- Nb3CrC4 (Pm-3m, cubic), -1% biaxial strain in the (001) plane: DFT-PBEsol volume 10 Å³ per atom
- BeZn4SeTe4 (Imm2, orthorhombic), -1.5% biaxial strain in the (001) plane: DFT-PBEsol volume 25 Å³ per atom
- lutetium trifluoride (LuF3) (Pm-3m, cubic), started as R-3c: DFT-PBEsol volume 19 Å³ per atom
- Zr6Cr3IrPt2 (Cmmm, orthorhombic): PET-OMat-S (machine-learned potential) volume 18 Å³ per atom
- Tl4InP3S3 (Pmm2): DFT-PBEsol volume 28 Å³ per atom
- Ti3MoIr2 (Cmmm, orthorhombic), -1% biaxial strain in the (001) plane: DFT-HSE06 volume 15 Å³ per atom
- alpha-SnSe (Pnma), -1.6% uniaxial strain along [100]: r²SCAN+rVV10 volume 27 Å³ per atom; vs experimental value: unstrained SnSe (Fm-3m): volume = 27.27 Å³/atom (diffraction)
- ordered In0.5Al0.5P (P-4m2, tetragonal), at 2 GPa: r²SCAN+D3(BJ) volume 22 Å³ per atom
- rhombohedral BTO: PET-OMAD-S+D3(BJ) (machine-learned potential) volume 12 Å³ per atom; vs experimental value: volume = 12.84 Å³/atom (diffraction)
- LaRu2Ge2 (I4/mmm, tetragonal): SCAN+rVV10 volume 18 Å³ per atom
- A15 trivanadium silicide, -3% uniaxial strain along [110]: DFT (LDA) volume 12 Å³ per atom; vs experimental value: unstrained V3Si (Pm-3n): volume = 13.15 Å³/atom (diffraction)
- MgSnTe2 (R-3m, rhombohedral): rSCAN volume 30 Å³ per atom
- ordered Sc3Au2Al0.5In0.5 (I4/mmm, tetragonal): DFT-PBEsol volume 19 Å³ per atom
- As2S2Se (R-3m, rhombohedral): r²SCAN+D3(BJ) volume 21 Å³ per atom
- bcc vanadium, started as R-3m: GAM volume 14 Å³ per atom; vs experimental value: volume = 13.83 Å³/atom (298 K, diffraction)
- MgY3C (Pm-3m, cubic), +1% uniaxial strain along [110]: DFT-PBEsol volume 24 Å³ per atom
- Au3Cu5 (Cmmm, orthorhombic), +1.2% biaxial strain in the (001) plane: MACE-MPA-0 (machine-learned potential) volume 15 Å³ per atom
- HfV2Rh9 (P-3m1), +1.6% biaxial strain in the (0001) plane: MACE-MPA-0 (machine-learned potential) volume 15 Å³ per atom
- yttrium dicarbide (YC2) (P6/mmm, hexagonal): DFT (LDA) volume 9 Å³ per atom; vs experimental value: YC2 (I4/mmm): volume = 13.95 Å³/atom (diffraction)
- chalcopyrite copper indium diselenide (I-42d, tetragonal), -1.6% uniaxial strain along [110]: DFT-r2SCAN volume 24 Å³ per atom; vs experimental value: unstrained CuInSe2 (I-42d): volume = 24.29 Å³/atom (diffraction)
- Zn3Al2S5Se (R3, rhombohedral): DFT-PBEsol volume 21 Å³ per atom
- BaPtAs2 (Cmcm, orthorhombic): DFT-PBEsol volume 23 Å³ per atom
- Hg3Bi2I2 (P-1, triclinic): r²SCAN+D3(BJ) volume 38 Å³ per atom
- Rb2SeCl4IBr (I4mm): rSCAN volume 32 Å³ per atom
- Ca2MgS3 (P-3m1): DFT-PBEsol volume 21 Å³ per atom
- strontium thioaluminate (SrAl2S4) (I422, tetragonal), -1.6% biaxial strain in the (110) plane: DFT (LDA) volume 22 Å³ per atom
- ordered InAs0.75P0.25 (Pm-3m, cubic): DFT (LDA) volume 22 Å³ per atom
- ZrVGe (P4/nmm): DFT-r2SCAN volume 17 Å³ per atom
- Cd2Ag3 (Immm, orthorhombic): TM volume 18 Å³ per atom
- silver(I) bromide (AgBr) (P42/mnm, tetragonal): DFT-PBEsol volume 30 Å³ per atom; vs experimental value: AgBr (Fm-3m): volume = 24.07 Å³/atom (diffraction)
- ZrPd5 (Cmmm): DFT-HSE06 volume 16 Å³ per atom
- YTlSSe (P-6m2, hexagonal): DFT-r2SCAN volume 28 Å³ per atom